Experimentally, ScVO4 (zircon, I41/amd) has a bulk modulus of 178 GPa (300 K, high-pressure powder XRD).
Q: What does r²SCAN give for ScVO4 [Cmcm]?
A: The bulk modulus is 91 GPa.

Task: estimate the r²SCAN result for NiTiSi [R3m, rhombohedral].
Answer: density ρ 5.40 g/cm^3, formation energy with respect to competing phases 62 meV/atom, cohesion energy 5.47 eV per atom and density of states at the Fermi energy 0.07 per eV per atom

Q: What does PBE give for RbSbBrF₃ [P-1, triclinic]?
A: The calculated smallest direct gap is 3.91 eV.

When PdCl2 (phase not stated) is measured, the density is 4 g/cm³ (291 K) and the cohesive energy is 2.83 eV per atom (heats of formation).
Q: What does PBE give for PdCl₂ [P-3m1, trigonal]?
A: The density ρ is 3.39 g/cm^3, the formation energy with respect to competing phases is -545 meV/atom and the cohesion energy is 2.73 eV per atom.

Q: What does r²SCAN give for Sc2CO [R-3m]?
A: The E_form is -2.13 eV per atom.

Task: estimate the r²SCAN result for NpRu2Al [Fm-3m].
Answer: calculated Eg 0.00 eV

Task: estimate the r²SCAN result for SrBa₂F₆ [P-3m1, trigonal].
Answer: E_form -4.19 eV per atom

Q: What does r2SCAN+rVV10 give for VRh₂RbSe₆ [C2/m, monoclinic]?
A: The density ρ is 5.11 g/cm^3, the formation energy with respect to competing phases is 76 meV/atom, the cohesion energy is 4.09 eV per atom and the density of states at the Fermi energy is 0.45 per eV per atom.

Q: What does r2SCAN+rVV10 give for C4N4Se [Cmcm]?
A: The calculated smallest direct gap is 2.91 eV.

Task: estimate the r2SCAN+rVV10 result for Tl₂SeO₄ [P-3m1, trigonal].
Answer: shear modulus 8 GPa and E 22 GPa

Task: estimate the diffusion Monte Carlo on cohesion (with LDA's fixed nodes, against r2SCAN+rVV10) result for elpasolite YLiCs₂Cl₆ [Fm-3m, cubic].
Answer: ΔE_coh (DMC − DFT) -0.01 eV per atom

Q: What does PBE give for IrNb₃B₄ [Pmmm, orthorhombic]?
A: The calculated Eg is 0.00 eV.

Task: estimate the r2SCAN+U result for SnZrF₆ [R-3, rhombohedral].
Answer: optical dielectric constant 2.37, frequency of the lowest Γ-point optical mode 40 1/cm and max. Gamma-point phonon frequency (incl. LO/TO splitting) 599 1/cm

Q: What does r2SCANh give for Pb2YF7 [C2/c]?
A: The E_form is -3.35 eV per atom.

Task: estimate the r²SCAN result for AlTl₂F₅ [P4/mbm, tetragonal].
Answer: density ρ 6.15 g/cm^3, formation energy with respect to competing phases 12 meV/atom and cohesion energy 4.44 eV per atom

Q: What does r²SCAN give for AlSc [Cmcm, orthorhombic]?
A: The largest site-resolved magnetic moment is 0.29 μ_B, the volume magnetization μ0M is 0.10 T, the spin polarization ratio at the Fermi energy (absolute value) is 14 % and the energy of the lowest non-ferromagnetic order relative to the ferromagnetic state is 3 meV per magnetic atom.

Q: What does r2SCAN+rVV10 give for Cs₂Ge₂O₃ [R-3m, rhombohedral]?
A: The E_form is -1.55 eV per atom.

As measured, TiSi2 (Fddd) has a volume of 14.14 Å³/atom (diffraction).
Task: estimate the PBE result for C49-TiSi₂.
Answer: volume per atom 14.3 Å3/atom

Q: What does r2SCAN+rVV10 give for BiAsO₄ [I4₁/amd, tetragonal]?
A: The magnetization M is 0.00 μB/atom.

Q: What does r2SCAN+rVV10 give for FeMnF₄ [I4₁md, tetragonal]?
A: The largest site-resolved magnetic moment is 4.16 μ_B, the volume magnetization μ0M is 0.00 T and the energy of the lowest non-ferromagnetic order relative to the ferromagnetic state is -39 meV per magnetic atom.

Q: What does r²SCAN give for GaY₃S₆ [Cmc2₁, orthorhombic]?
A: The E_form is -2.02 eV per atom.

Q: What does r²SCAN give for BeMgH₄ [Cmcm, orthorhombic]?
A: The density ρ is 1.16 g/cm^3, the formation energy with respect to competing phases is 12 meV/atom and the cohesion energy is 2.64 eV per atom.

Task: estimate the HSE06 result for IrSrBaH₅ [P4/nmm, tetragonal].
Answer: calculated Eg 0.83 eV

Experimentally, CrPO4 (Cmcm) has an ordered moment of 2.55 μB (for Cr, give or take 0.1, at 5 K, by neutron diffraction, on a powder).
Task: estimate the PBE result for beta-CrPO4 [Cmcm].
Answer: largest site-resolved magnetic moment 2.35 μ_B, volume magnetization μ0M 0.00 T and energy of the lowest non-ferromagnetic order relative to the ferromagnetic state -21 meV per magnetic atom

Task: estimate the r²SCAN result for U3Rh4Ge4 [Immm].
Answer: volume per atom 18.9 Å3/atom

Q: What does r²SCAN give for Sr4Ni2O3(PO4)2 [R-3m]?
A: The largest site-resolved magnetic moment is 1.47 μ_B, the volume magnetization μ0M is 0.00 T and the energy of the lowest non-ferromagnetic order relative to the ferromagnetic state is -253 meV per magnetic atom.

Task: estimate the HSE06 result for RhSBr₅ [P-1, triclinic].
Answer: calculated Eg 2.47 eV

Q: What does r²SCAN give for ordered W₀.₅Mo₀.₅NiP₂ [Pmmn, orthorhombic]?
A: The magnetization M is 0.00 μB/atom.

Task: estimate the HSE06+D3 result for CuBiI₄ [Imma, orthorhombic].
Answer: E_form -0.35 eV per atom

Measurements on K4ZnP2 (R-3m) find a volume of 34.53 Å³/atom (diffraction).
Q: What does PBE give for K4ZnP2 [R-3m]?
A: The volume per atom is 34.9 Å3/atom.

Q: What does r²SCAN give for Hf₆PoTe₂ [P6₃/mcm, hexagonal]?
A: The E_form is -0.39 eV per atom.

Q: What does r2SCAN+rVV10 give for Ba₃Ra₂Br₁₀ [Immm, orthorhombic]?
A: The magnetization M is 0.00 μB/atom.